Computed values

compound & symmetry & case & theory & result & experiment \\
\hline
HfO8TiZr2 & No. 12 & - & HSE & unit cell dimension a 9.529 Å; b 6.342 Å; lattice constant c 4.792 Å & - \\
δ-WN & P-6m2 & Ti substituting for W, 1 in 18 & r²SCAN & unit cell dimension a 2.856 Å; lattice constant c 2.871 Å; ⟨dNN⟩ (dopant site, 6-fold coordination) 2.169 Å; per-atom volume change ΔV/V0 -0.442 % & - \\
CSbTi6 & No. 148 & arsenic replacing antimony, substituted fraction x = 1/4 & r²SCAN & unit cell dimension a 7.965 Å; lattice constant c 7.001 Å; ⟨dNN⟩ (dopant site, 12-fold coordination) 2.886 Å; per-atom volume change ΔV/V0 -1.268 % & - \\
GaIn6P6Sn & No. 146 & dopants far apart & r²SCAN & unit cell dimension a 11.06 Å; lattice constant c 20.73 Å; d_min(Sn–Sn) 7.260 Å & - \\
Al3Pd2PtZr3 & No. 157 & copper replacing palladium, substituted fraction x = 1/6 & r²SCAN & unit cell dimension a 6.751 Å; lattice constant c 4.010 Å; ⟨dNN⟩ (dopant site, 9-fold coordination) 2.740 Å; per-atom volume change ΔV/V0 -0.782 % & - \\
GaIn3P4 & No. 160 & antimony replacing phosphorus (site 4 of 8), substituted fraction x = 1/24 & r²SCAN & unit cell dimension a 4.115 Å; lattice constant c 80.91 Å; ⟨dNN⟩ (dopant site, 4-fold coordination) 2.737 Å; per-atom volume change ΔV/V0 1.390 % & - \\
S7SeTa3W & No. 8 & nitrogen replacing sulfur (site 6 of 7), substituted fraction x = 1/21 & r²SCAN+rVV10 & unit cell dimension a 5.713 Å; b 3.291 Å; lattice constant c 24.85 Å; ⟨dNN⟩ (dopant site, 3-fold coordination) 2.024 Å; per-atom volume change ΔV/V0 -0.237 % & - \\
LiNa2S4Ta & No. 111 & - & r²SCAN & unit cell dimension a 6.865 Å; lattice constant c 6.096 Å & - \\
Ag5Al3 & No. 160 & silicon replacing aluminum (site 1 of 3), substituted fraction x = 1/12 & r²SCAN & unit cell dimension a 2.920 Å; lattice constant c 54.00 Å; ⟨dNN⟩ (dopant site, 12-fold coordination) 2.831 Å; per-atom volume change ΔV/V0 -0.438 % & - \\
Au5In2Sb2 & No. 164 & - & r²SCAN & unit cell dimension a 4.053 Å; lattice constant c 14.33 Å; ρ 11.88 g/cm^3; average distance from each atom to its closest neighbor 2.821 Å; shortest nearest-neighbor distance 2.780 Å & - \\
Hf2NiPdSi4 & No. 6 & antimony replacing silicon (site 4 of 4), substituted fraction x = 1/16 & r²SCAN & unit cell dimension a 6.067 Å; b 3.074 Å; lattice constant c 6.814 Å; ⟨dNN⟩ (dopant site, 10-fold coordination) 2.870 Å; per-atom volume change ΔV/V0 2.247 % & - \\
Cd2SeTe2Zn & No. 156 & antimony replacing selenium (next to 3 Cd and 1 Zn), substituted fraction x = 1/6 & r²SCAN & unit cell dimension a 4.443 Å; lattice constant c 21.89 Å; ⟨dNN⟩ (dopant site, 4-fold coordination) 2.706 Å; per-atom volume change ΔV/V0 1.141 % & - \\
Pb2SeTe & Pmmn & Sb substituting for Te, 1 in 8 & r²SCAN & unit cell dimension a 4.405 Å; b 7.689 Å; lattice constant c 7.634 Å; ⟨dNN⟩ (dopant site, 6-fold coordination) 3.169 Å; per-atom volume change ΔV/V0 -0.818 % & - \\
AuCu2Rh & No. 123 & - & r²SCAN & unit cell dimension a 2.782 Å; lattice constant c 7.063 Å; ρ 12.97 g/cm^3; average distance from each atom to its closest neighbor 2.615 Å; shortest nearest-neighbor distance 2.586 Å & - \\
AsGa3In2P4 & No. 8 & - & r²SCAN & unit cell dimension a 13.29 Å; b 3.998 Å; lattice constant c 9.845 Å & - \\
Tl3AsSe3 & R3m & - & r²SCAN & unit cell dimension a 10.08 Å; lattice constant c 7.189 Å; ρ 7.290 g/cm^3; average distance from each atom to its closest neighbor 2.733 Å; shortest nearest-neighbor distance 2.402 Å & a = 9.87, c = 7.094 Å (diffraction), density 7.83 g/cm³ \\
GeLa2Pt4Si3 & No. 115 & - & r²SCAN & unit cell dimension a 4.335 Å; lattice constant c 9.879 Å & - \\
CaPd3Ti4O12 & Im-3 & V substituting for Ti, 1 in 8 & r²SCAN & unit cell dimension a 7.492 Å; ⟨dNN⟩ (dopant site, 6-fold coordination) 1.944 Å; per-atom volume change ΔV/V0 -0.485 % & - \\
Si4C & I41/amd & - & r²SCAN & unit cell dimension a 3.522 Å; lattice constant c 25.42 Å & - \\
Ag4Ge2HgS7 & No. 9 & - & GGA-PBEsol & unit cell dimension a 17.50 Å; b 6.765 Å; lattice constant c 10.38 Å; cell angle beta (conventional cell) 92.77 ° & a = 17.455, b = 6.809, c = 10.534 Å (on the paper's own axes) \\
BaCu3InS4 & Ama2 & Cd substituting for In, 1 in 4 & r²SCAN & unit cell dimension a 10.48 Å; b 10.79 Å; lattice constant c 6.704 Å; ⟨dNN⟩ (dopant site, 4-fold coordination) 2.554 Å; per-atom volume change ΔV/V0 -0.154 % & - \\
GeRh2 & - & (100) surface slab, film thickness ~11 Å & GGA-PBEsol & unit cell dimension a 4.002 Å; b 7.575 Å; average distance from each atom to its closest neighbor 2.473 Å; thickness between the outermost atoms 10.08 Å & - \\
UCuGa & P63/mmc & - & GGA-PBEsol & unit cell dimension a 4.573 Å; lattice constant c 5.542 Å; ρ 12.29 g/cm^3; average distance from each atom to its closest neighbor 2.684 Å; shortest nearest-neighbor distance 2.640 Å & - \\
CuF4Sr & No. 140 & - & r²SCAN & unit cell dimension a 5.660 Å; lattice constant c 10.59 Å & a = 5.643, c = 10.672 Å (diffraction) \\
chalcopyrite magnesium silicon arsenide & No. 122 & antimony replacing silicon, substituted fraction x = 1/16 & r²SCAN & unit cell dimension a 5.929 Å; lattice constant c 10.80 Å; ⟨dNN⟩ (dopant site, 4-fold coordination) 2.673 Å; per-atom volume change ΔV/V0 1.442 % & - \\
Mo2S8TaZr & No. 25 & - & r²SCAN+D3(BJ) & unit cell dimension a 3.295 Å; b 12.22 Å; lattice constant c 5.759 Å & - \\
cobalt phosphosulphide & No. 14 & - & r²SCAN & unit cell dimension a 5.570 Å; b 5.398 Å; lattice constant c 5.538 Å; ρ 5.020 g/cm^3; average distance from each atom to its closest neighbor 2.191 Å; cell angle beta (conventional cell) 104.3 ° & CoPS (pyrite-type derivative): density 5.08 g/cm³ (298 K, tetragonal, X-ray density) \\
Ga4Al4N7As & Cm & - & r²SCAN & unit cell dimension a 21.95 Å; b 3.243 Å; lattice constant c 5.641 Å & - \\
Cu3Sn & No. 194 & manganese replacing copper, substituted fraction x = 1/18 & r²SCAN & unit cell dimension a 5.540 Å; lattice constant c 4.278 Å; ⟨dNN⟩ (dopant site, 12-fold coordination) 2.726 Å; per-atom volume change ΔV/V0 1.191 % & - \\
Ni2Si2Zr & No. 139 & tin replacing nickel, substituted fraction x = 1/10 & r²SCAN & unit cell dimension a 3.770 Å; lattice constant c 9.889 Å; ⟨dNN⟩ (dopant site, 4-fold coordination) 2.529 Å; per-atom volume change ΔV/V0 3.638 % & - \\
GaPtZr & No. 189 & - & GGA-PBEsol & unit cell dimension a 7.099 Å; lattice constant c 3.551 Å; ρ 11.45 g/cm^3; average distance from each atom to its closest neighbor 2.674 Å; mean Ga–neighbor distance (4 nearest neighbors) 2.615 Å & - \\
tetragonal BaTiO3 & P4mm & - & r²SCAN & unit cell dimension a 3.981 Å; lattice constant c 4.086 Å & a = 3.995, c = 4.033 Å (tetragonal perovskite, powder, XRD Rietveld refinement) \\